L10 CoPt by DFT (PBE) -> volume per atom 13.5 Å3/atom; vs experiment: volume = 13.34 Å³/atom (diffraction)
BaAgGe in R32 by DFT (r2SCAN) -> heat of formation -0.45 eV/atom